Calculated properties

According to r2SCAN, the (212) surface of ordered Ta0.5Nb0.5 (space group No. 131) has an electron work function of 3.8 eV.
At the r2SCAN, for its lowest face level, BaHf12C3N12 (space group No. 12) shows a surface energy γ of 0.65 J/m² and a WF of 1.21 eV.
At the HSE06 level, Ca12Ga8Al3Si12AsN36 (space group No. 1) shows a calculated direct band gap of 2.97 eV and a calculated Eg^SOC of 2.90 eV.
According to r2SCAN+rVV10, MgBe2Te2Se (space group No. 156) has a compression modulus of 56 GPa.
According to r2SCAN, ordered Sn1.5Ge1.5N4 (space group No. 166) has a cell volume per atom of 12 A^3/atom.
According to r2SCAN, Ti3Au2N2 (space group No. 164) has an enthalpy of formation of -1.2 eV per atom.
At the r2SCAN level, NaCu6Rh9O18 (space group No. 12) shows an elongation of the equilibrium crystal habit of 1.02, an ECS flatness of 3.48, a percentage of total facet area from the dominant form in the equilibrium morphology of 64 %, a weighted surface energy of the Wulff shape of 0.63 J/m², a formation energy of a 5 nm nanoparticle of -0.788 eV per atom and a sphericity (Wulff construction) of 0.69.
At the HSE06 level, cubic LAO shows a magnetization M of 0.0 μ_B/atom.
According to optB86b-vdW, alpha-germanium monosulfide has a magnetization M of 0.0 μ_B/atom.
According to HSE06, NaAlS2 (space group P-4m2) has a calculated direct band gap of 3.80 eV.
In the lab, Ga3Te2Se (alloy, C2/m) shows a band gap of 1.78 eV (nanostructure, room-temperature photoluminescence). According to HSE06, Ga3Te2Se (space group Cm) has a calculated direct band gap of 1.34 eV.
According to HSE06, Pb17PtZr6Ti12O54 (space group Pm) has a calculated E_gap of 3.4 eV.